Calculated properties

We ran PET-OMAD-S (machine-learned potential) on K3ClBr2 in P3m1 (P3m1 order with 12% unlike pairs) and found that its formation enthalpy is -1.9 eV atom⁻¹.
When AsBaCeNaO6 in F-43m (biaxially strained by -4.5% in the (001) plane) is calculated with PET-OMat-S (machine-learned potential), the atomic volume is 13 Å³/atom.
When Hf3Si8Ti4Zr in Pm is calculated with r2SCAN+SOC (remark: doubtful: it includes the strain energy of another functional's geometry), the formation enthalpy is -0.8 eV atom⁻¹.
We ran PBEsol on C2Mn6SnZn in P4/mmm (+2.4% strain applied along the [100] axis) and found that its magnetization M is 0.8 μ_B/atom. Measurements on unstrained MnSn0.166667Zn0.166667C0.333333 (alloy, Pm-3m) find a saturation moment per atom of 0.192 μB (1.8 K, isothermal magnetization M(H)).
We ran PBE on PbSiGe2 in P-4m2 and found that its polycrystalline shear modulus in the Voigt-Reuss-Hill approximation is 29.72 GPa, its E_VRH is 74.27 GPa, its elastic constant C11 is 92.10 GPa, its elastic constant C12 is 24.24 GPa, its elastic constant C13 is 33.58 GPa and its elastic constant C33 is 78.21 GPa.
When H4MoN2Si in Amm2 is calculated with GLLB-SC, the direction-averaged hole mass mh (harmonic mean) is 1.070 m_0.
When PbSnSeTe in P4/mmm (at 2 GPa) is calculated with LDA, the ΔV/V0 is -3.421 %.
We ran optB88-vdW on H2KLiTe2 in Pm (+1.6% [001] uniaxial strain, lateral dimensions fixed) and found that its electron band mass is 0.51 m_0.
When InSi2Sr in P4/mmm (under 0.5 GPa) is calculated with r²SCAN (remark: doubtful), the mean carrier speed at the Fermi energy is 7.869 10⁵ m/s.
We ran r2SCAN+D3(BJ) on LaNaTi2O6 in P4/mmm (remark: doubtful) and found that its electron band mass is 0.66 m_0.
We ran PBE+D3(BJ) on Mo4S7Se in P3m1 (under 2 GPa) and found that its electron band mass is 0.58 m_0.
We ran PBE on FeCo2Te4 in C2/m and found that its atomic volume is 20 Å³/atom.
We ran r²SCAN on MnS (manganese(II) sulfide) in P6_3/mmc and found that its magnetization M is 0.0 μ_B/atom.
We ran PBE+U on EuGa3Ni in Pm-3m and found that its cell parameter a is 6.516 angstrom.
We ran RPBE on CuTe (copper monotelluride) in P6_3/mmc (under 2.5 GPa) and found that its electronic density of states near the Fermi level (within about 0.4 eV) is 0.323 states/eV per atom.
We ran GW (G₀W₀@PBE) on rutile MgF2 in P42/mnm (-1.2% biaxial strain in the (001) plane) and found that its calculated Eg is 11.5 eV. Experimentally, unstrained MgF2 (P42/mnm) has a band gap of 12.2 eV.
We ran PBE on ClCuLaN in R3m (under 6 GPa) and found that its atomic volume is 22 Å³/atom.
When Ni2Si2Y in I4/mmm is calculated with PBEsol, the atomic volume is 15 Å³/atom. When Ni2Si2Y (I4/mmm) is measured, the volume is 14.97 Å³/atom (diffraction).
When CTaTi in P3m1 (at the lattice parameters of TiMoC) is calculated with PBEsol, the calculated Eg is 0.0 eV.
When wurtzite GeSi in P6_3mc (biaxially strained by -2.4% in the (0001) plane) is calculated with PBE, the strain-induced change in total energy is 15.80 meV/atom and the ⟨σ∥⟩ (tension positive) is -4.982 GPa.
We ran r²SCAN on AlLaO4Pb in I4mm and found that its electron band mass is 0.55 m_0.
We ran PBE on Cl3P3Sr2Zr2 in Amm2 (under 1 GPa) (remark: doubtful) and found that its electronic density of states near the Fermi level (within about 0.2 eV) is 0.101 states/eV per atom.
We ran PBEsol on CdSe2Zn in P3m1 (biaxially strained by -0.5% in the (0001) plane) and found that its ε⊥ (normal to the (0001) plane) is 0.371 %.
We ran PET-OMat-S+D3(BJ) (machine-learned potential) on a 2D sheet of AlN2P (biaxially strained in plane by +1.6%) and found that its strain-induced change in total energy is 9.022 meV/atom and its average in-plane stress (tensile positive) is 4.694 N/m.